Computed values

With DFT (LDA), we obtain for cubic BiSr<sub>3</sub>Br<sub>3</sub> in Pm-3m, cubic a calculated smallest direct gap of 1.221 eV.

With DFT-HSE06, we obtain for rhombohedral Y<sub>2</sub>N in R-3m, rhombohedral (remark: without LO-TO splitting) a highest zone-center phonon frequency of 382 cm⁻¹.

Calculations on trigonal Ru<sub>2</sub>SrO<sub>6</sub> in P-31m, trigonal ((10-10) biaxial strain, ε = -1.6%) with DFT-PBEsol (remark: without LO-TO splitting) yield a highest zone-center phonon frequency of 661 cm⁻¹. Experiment gives unstrained Ru2SrO6 (layered hexagonal, Ru honeycomb, P-31m) a highest zone-centre phonon of 632.5 cm⁻¹ (powder, 300 K, polarized Raman).

With PBEsol on HSE06 bands + SOC, we obtain for monoclinic TeSe<sub>2</sub> in C2, monoclinic (at 2 GPa) an electron mobility at 300 K (mean over directions) of 1997 cm²/(V s) and a hole mobility at 300 K (mean over directions) of 571.7 cm²/(V s).

With BEEF-vdW, we obtain for layered hexagonal MoMgN<sub>2</sub> a volume of 10 Å³ per atom. When it is measured, the volume is 9.68 Å³/atom (298 K, diffraction).

Calculations on tetragonal RuPtW in P4/nmm, tetragonal with PET-OMat-S (machine-learned potential) yield a shear modulus (Hill average) of 104.6 GPa, a Young's modulus (Hill average) of 276.2 GPa, an elastic constant C11 of 481.9 GPa, an elastic constant C12 of 91.14 GPa, an elastic constant C13 of 194.0 GPa and an elastic constant C33 of 386.3 GPa.

Calculations on rhombohedral ScKTe<sub>2</sub> in R-3m, rhombohedral with MS1 yield a hole mass (harmonic mean over directions) of 0.335 m_e.

With DFT (LDA), we obtain for monoclinic TiHfSe<sub>2</sub>Te<sub>2</sub> in Pm, monoclinic ((100) biaxial strain, ε = +1.5%) a density of states within about 0.2 eV of the Fermi level of 0.346 states/eV per atom.